Calculated properties

Calculations on tetragonal LaCoAl5 in P4/mmm (at 6 GPa) with optB88-vdW yield a cell volume per atom of 17.7 Å3/atom.
With MACE-MPA-0 (machine-learned potential), we obtain for monoclinic LiBO2 in Cc a cell volume per atom of 10.1 Å3/atom. When LiBO2 (P21/c) is measured, the volume is 9.26 Å³/atom (diffraction).
With PBEsol, we obtain for orthorhombic Li2AgCl3 in Immm a cell volume per atom of 18.4 Å3/atom.
With HISS+SOC, we obtain for SrAg in R-3m a cell volume per atom of 37.9 Å3/atom. Measurements on SrAg (Pnma) find a volume of 31.64 Å³/atom (diffraction).
With PBEsol, we obtain for trigonal Ca2ZnO3 in P-3m1 a cell volume per atom of 12.1 Å3/atom.
Calculations on tetragonal TiAu3In2 in P4/mmm with MACE-MPA-0 (machine-learned potential) yield a cell volume per atom of 19.6 Å3/atom.
Calculations on tetragonal YIn2Al in P4/mmm with r2SCAN yield a cell volume per atom of 22.8 Å3/atom.
Calculations on triclinic Zn3CdSb8 in P1 with PET-OMat-S (machine-learned potential) yield a cell volume per atom of 33.7 Å3/atom.
Calculations on Ca2AuP in Fm-3m with r2SCAN yield a cell volume per atom of 22.6 Å3/atom.
Calculations on Hf2Sn in Cmmm (-1% biaxial strain in the (100) plane) with HSEsol yield a cell volume per atom of 20.9 Å3/atom.
With r2SCAN, we obtain for trigonal Mg2STe in P3m1 a cell volume per atom of 27.7 Å3/atom.
With MACE-MPA-0 (machine-learned potential), we obtain for tetragonal FeN in I4/mmm a cell volume per atom of 8.5 Å3/atom. Experiment gives FeN (F-43m) a volume of 9.99 Å³/atom (diffraction).